Simulation summary

Hf3TiS2Se6 (#5) by HSEsol → calculated smallest direct gap 0.879 eV
cesium beryllium phosphide Cs4BeP2 (#166), (10-10) slab, 8.6 Å film by GGA-PBEsol → calculated smallest direct gap 0.387 eV
LuH2Br (#166), 2D sheet, 2 layers by HSE06+D3 → calculated smallest direct gap 2.795 eV
Cs2RbScF6 (Fm-3m) by HSE → calculated smallest direct gap 8.651 eV
sodium gallate (#122), (1 1 0) slab, 7.3 Å film by MS1 → calculated smallest direct gap 2.874 eV
cadmium mercury telluride Cd2HgTe3, (010)-cut slab, about 14 Å thick ({110} on the underlying cubic axes) by HSE → calculated smallest direct gap 1.599 eV
gallium vanadate (#12) by HISS → calculated smallest direct gap 4.622 eV
Cs2N3Br (#127), (1 0 0) slab, 6.3 Å film by HSEsol → calculated smallest direct gap 4.848 eV
aluminum selenide (#44), (1 1 0) slab, 18.1 Å film by HSE → calculated smallest direct gap 2.990 eV; vs experimental value: bulk Al2Se3 (defect wurtzite, P63mc): band gap 3.1 eV (300 K)
LaAlO3 (C2/c) by HSE → calculated smallest direct gap 6.278 eV; vs experimental value: LaAlO3 (R-3c): band gap 5.6 eV (single crystal, optical measurement)
Al5As3Sb2 (#8), (0 1 0) slab, 4.2 Å film by HSE → calculated smallest direct gap 2.485 eV
Rb2CuAuCl2Br4 (#139), (1 0 0) slab, 14.8 Å film by HSE → calculated smallest direct gap 1.157 eV
PbB2Se4 (I422), (100) surface, 3.7 Å film by r2SCAN+rVV10 → calculated smallest direct gap 0.999 eV
cubic double perovskite Cs2KInCl6, (1 1 0) slab, 15.4 Å film by HSE → calculated smallest direct gap 4.851 eV
CuBO2 (I-42d), (110) surface, 15.2 Å film by r2SCAN+D3(BJ)-ATM → calculated smallest direct gap 1.352 eV
Cu2SiS3 (#36), (1 1 0) slab, 10.9 Å film by HSE → calculated smallest direct gap 2.853 eV; vs experimental value: bulk Cu2SiS3 (Cc): band gap 2.56 eV (powder)
LiScSi2O6 (#15), (0 0 1) slab, 5.0 Å film by HSE → calculated smallest direct gap 4.841 eV
RbBi2Br7 (P-1), (100) surface, 14.7 Å film by HISS → calculated smallest direct gap 3.550 eV
Cu2SnS3 (Fdd2), (010) surface, 17.1 Å film by mBEEF → calculated smallest direct gap 0.182 eV
magnesium lead selenide MgPbSe2 (#160), (11-20) slab, 8.0 Å film by sX-LDA → calculated smallest direct gap 2.313 eV
scandium bismuth selenide ScBiSe3 (#11), (0 1 0) slab, 5.9 Å film by GGA-PBEsol → calculated smallest direct gap 0.808 eV
MgCd2SSe2 (Immm), (010) surface, 11.0 Å film by HSEsol → calculated smallest direct gap 1.695 eV
Hg2STe (I-42d), (110) surface, 4.4 Å film by r2SCAN+SOC → calculated smallest direct gap 1.515 eV
Ag2SnSe3 (Fdd2), (010) surface, 6.4 Å film by MS0 → calculated smallest direct gap 0.705 eV